Computed values

r2SCAN meta-GGA run on K₂MgSiO₄ in Pca2₁ finished: cell volume per atom = 14.5 Å3/atom
r2SCAN meta-GGA run on Ti₂Fe₂Cu₂GaAl in P4̄m2 finished: cell volume per atom = 13.1 Å3/atom
r2SCAN+U run on CoFeF₆ in P1̄ finished: cell volume per atom = 12.3 Å3/atom
r2SCAN+rVV10 run on CsTlAl2Cl8 in R-3 finished: cell volume per atom = 30.1 Å3/atom
r2SCAN+rVV10 run on C10H7N3 in P-1 finished: cell volume per atom = 9.7 Å3/atom; vs measured: volume = 10.36 Å³/atom (114 K, diffraction)
r2SCAN meta-GGA run on PtAuSn₂ in Pmmn finished: cell volume per atom = 21.9 Å3/atom
r2SCAN meta-GGA run on MgVCoRu in F-43m finished: cell volume per atom = 13.0 Å3/atom
r2SCAN+U run on Li5VO4 in P-1 finished: cell volume per atom = 8.2 Å3/atom
r2SCAN+rVV10 run on C₄H₄N₆ in Fdd2 finished: cell volume per atom = 10.2 Å3/atom; vs measured: volume = 10.66 Å³/atom (173 K, diffraction)
r2SCAN+U run on MgCoGe₂O₆ in P2₁/c finished: cell volume per atom = 11.4 Å3/atom
r2SCAN+rVV10 run on C₁₁H₁₄N₄O₇ in P1̄ finished: cell volume per atom = 8.7 Å3/atom
r2SCAN meta-GGA run on Sn₂P in Cmcm finished: cell volume per atom = 24.2 Å3/atom